DFT results

compound & symmetry & method & volume [Å³ per atom] & expt. \\
\hline
Co$_2$Ni & Cmcm & r2SCAN & 11 & - \\
CaTiO$_3$ (calcium titanate) & R$\bar{3}$ & r2SCAN & 12 & CaTiO3 (Pnma): volume 11.18 Å³/atom (diffraction) \\
Ni$_2$O$_5$W & P2$_1$/c & r2SCAN+U & 10 & - \\
AlBiSc$_2$Te$_5$ & P3m1 & r2SCAN+rVV10 & 31 & - \\
CuGe$_2$O$_5$ & P2$_1$/m & r2SCAN & 10 & - \\
Hf2VN4 & C2/m & r2SCAN & 13 & - \\
Al$_3$Er$_2$N$_5$ & Pmn2$_1$ & r2SCAN & 12 & - \\
Cr$_2$NbO$_6$ & P2$_1$/c & r2SCAN+U & 10 & - \\
La$_2$NiS$_6$Zn & P1 & r2SCAN+rVV10 & 20 & - \\
HgO$_7$SrTa$_2$ & Imma & HSE06 & 13 & - \\
NaFe5O8 & P-3c1 & r2SCAN+U & 11 & - \\
Al$_2$NiO$_5$ & P4/mmm & r2SCAN+U & 11 & - \\
CdZnSe2 & P-4m2 & r2SCAN & 26 & - \\
orthorhombic Na$_2$CoO$_3$ & Cmc2$_1$ & r2SCAN+U & 14 & - \\
BeCuO$_2$ & P$\bar{4}$m2 & r2SCAN+U & 9 & - \\
TaVWCrAgAl & P4mm & r2SCAN & 16 & - \\
La2(Te2O4)(SO4)2 & P-1 & r2SCAN+rVV10 & 15 & - \\
GeNbO$_6$Sc & Pbcn & r2SCAN & 11 & - \\
LiScO2 & I41/amd & r2SCAN & 10 & - \\
BeHg$_3$S$_4$ & I$\bar{4}$2m & r2SCAN+rVV10 & 22 & - \\
BiNbSe$_4$ & P2/c & r2SCAN+rVV10 & 24 & - \\
BaMgTe$_2$ & Pnma & r2SCAN+rVV10 & 35 & - \\
W4Ge3 & P21/m & r2SCAN & 19 & - \\
K$_2$MgSn & P6$_3$/mmc & r2SCAN & 36 & - \\